[SevenNet-l3i5 (machine-learned potential)] Co2PdNi6 (C2/m, monoclinic): volume per atom = 11 A^3/atom
[r²SCAN] ZrNbSb (Fmmm, orthorhombic): volume per atom = 21 A^3/atom
[r2SCAN+D3(BJ)] TaWS3Se (Pm): volume per atom = 19 A^3/atom
[PET-OMat-S (machine-learned potential)] ordered Cd0.8Hg0.2Te (Cm, monoclinic): volume per atom = 36 A^3/atom
[PET-OMat-S (machine-learned potential)] SrCaMg4Ag8 (P4/mmm, tetragonal): volume per atom = 21 A^3/atom
[GFN1-xTB (tight binding)] Bi2TeSe2 (Cm, monoclinic): volume per atom = 27 A^3/atom [observed: Bi2TeSe2 (R-3m): volume = 29.43 Å³/atom (diffraction)]
[r²SCAN] Sc2Zn2Al (P4/mbm, tetragonal): volume per atom = 18 A^3/atom
[HISS] SrCaYO3 (C2/m): volume per atom = 15 A^3/atom